Calculated properties

Bi3Sb (space group R3m), +1% biaxial strain in the (0001) plane | PBEsol | (0001) out-of-plane strain -1.145 %
CrMnB8 (space group C2/m) | PBEsol | computed band gap Eg 0.00 eV
KPS₃ (space group No. 12) | rev-vdW-DF2 (remark: doubtful: it includes the strain energy of another functional's geometry) | E_form -0.76 eV per atom
Ni₄CoSi₁₀ (space group No. 166), uniaxial [0001] strain of -1.5% | GFN1-xTB (tight binding) | strain energy Es 0.780 meV per atom | applied uniaxial stress (σ > 0 for tension) -1.333 GPa
rocksalt titanium monocarbide (space group No. 225) | PBE+SOC | cell volume per atom 10.2 Å³/atom; vs experiment: volume 10.13 Å³/atom (diffraction)
Zn₂AsI (space group No. 187), 0.5 GPa | PBEsol (remark: without LO-TO splitting) | highest Γ-point phonon frequency 193 cm⁻¹
corundum-type In2O3 (space group R-3c), -0.8% biaxial strain in the (0001) plane | PBEsol | electron effective mass m* 0.15 m₀; vs experiment: unstrained In2O3 (cubic, Ia-3): electron mass 0.3 m_e
HfTiO₄ (hafnium titanate) (space group No. 7), uniaxial [001] strain of -0.75% | r2SCAN (remark: doubtful) | electron effective mass m* 2.86 m₀
NbFeSb (space group F-43m) | WC | VRH Poisson's ratio 0.301 | longitudinal wave speed cL in a polycrystal 5.817 km/s | isotropic aggregate VS 3.105 km/s | elastic Debye temperature θD 399.4 K; vs experiment: Debye temperature 375 K (polycrystal, calorimetric, C/T vs T² fit below 11 K)
Ge3As4 (space group I-43d) | r2SCAN | ΔE relative to P63/m -48.35 meV per atom
VNb (space group No. 65), -1.2% biaxial strain parallel to (010) | LAK | cell volume per atom 16.3 Å³/atom
In₂AsSb (space group No. 156) | PET-OMat-S (machine-learned potential) | Hill shear modulus 20.18 GPa | isotropic Young's modulus in the Voigt–Reuss–Hill (VRH) scheme 52.27 GPa | elastic constant C11 70.41 GPa | elastic constant C12 32.14 GPa | elastic constant C13 22.23 GPa | elastic constant C33 88.77 GPa
Pb₂CdAg₅ (space group No. 25) | PET-OMAD-S (machine-learned potential) | cell volume per atom 20.2 Å³/atom
PbCdO₂ (space group No. 99), 1 GPa | PBE0@PBE | computed band gap Eg 3.00 eV
SnPbI₆ (space group No. 146), [11-20] axis strained by -2.4%, remaining dimensions unchanged | PBEsol+D3 | directionally averaged hole effective mass (harmonic mean) 0.997 m₀
CrSr₃N₃ (space group No. 176), 2.5 GPa | PET-OMat-S (machine-learned potential) | cell volume per atom 19.2 Å³/atom
FeVO₄ (iron(III) vanadate) (space group No. 65) | PBE | E_form -1.87 eV per atom; vs experiment: FeVO4 (P-1): formation enthalpy -277.72 kcal/mol (298 K)
In3GaTe4 (space group I422), +1.5% biaxial strain in the (110) plane | r2SCAN | strain energy Es 2.343 meV per atom | mean biaxial stress (tension positive) 0.794 GPa
GeSiCSn (space group No. 25) | revTPSS | mean density of states in a window of roughly ±0.2 eV centred on EF 0.278 states/eV per atom
CoRuMoNb (space group No. 47), +1.2% biaxial strain parallel to (001) | MACE-MPA-0 (machine-learned potential) | strain energy Es 3.065 meV per atom | mean biaxial stress (tension positive) 2.687 GPa
CdMgS₂ (space group No. 123) | r2SCAN | E_form -1.17 eV per atom
Cs2AuMnF6 (space group Fm-3m) | r2SCAN | largest local magnetic moment (spin contribution) 4.140 Bohr magnetons
CoPdGe₄ (space group No. 166), 10 GPa | r2SCAN | lattice parameter a 3.935 Å | lattice constant c 20.38 Å | volumetric mass density 8.312 g cm⁻³ | average nearest-neighbor distance 2.389 Å | mean first-shell distance ⟨R⟩ for the Ge site 2.587 Å
PbLi₂O₂ (space group No. 15) | PBE | volumetric mass density 5.587 g cm⁻³ | average nearest-neighbor distance 1.906 Å | lattice parameter a 7.594 Å | b-axis length 8.844 Å | lattice constant c 5.845 Å | β (conventional cell) 130.0 deg
Al₃GaAsSb₃ (space group No. 8), -2% biaxial strain parallel to (100) | LDA | directionally averaged hole effective mass (harmonic mean) 0.157 m₀ | strain energy Es 9.098 meV per atom | mean biaxial stress (tension positive) -2.780 GPa
Ti₃ZrSi₄ (space group No. 6), -1% biaxial strain parallel to (001) | r2SCAN | largest Ti–ligand distance in the first coordination shell 2.857 Å | (001) out-of-plane strain 0.870 %
WOS (space group P-6m2) | rev-vdW-DF2 | min. optical phonon freq. at Γ (imag. as negative) 20.38 cm⁻¹
cubic perovskite strontium titanium oxide, +1.6% biaxial strain parallel to (001) | PBE (remark: without LO-TO splitting) | highest Γ-point phonon frequency 508 cm⁻¹; vs experiment: unstrained SrTiO3 (cubic perovskite, Pm-3m): highest zone-centre phonon 546 cm⁻¹ (earlier experimental reports)
Sr4Ni7Sn9 (space group P-4m2) | PBE | E_form -0.38 eV per atom
HfTi₃CrN₅ (space group No. 107) | AM05 | magnetic moment 0.24 μB/atom
Ga₂SeS (space group No. 187), 2 GPa | HSEsol | computed band gap Eg 1.72 eV
ZnCdS₂ (space group No. 160) | PBEsol | bulk elastic modulus 68 GPa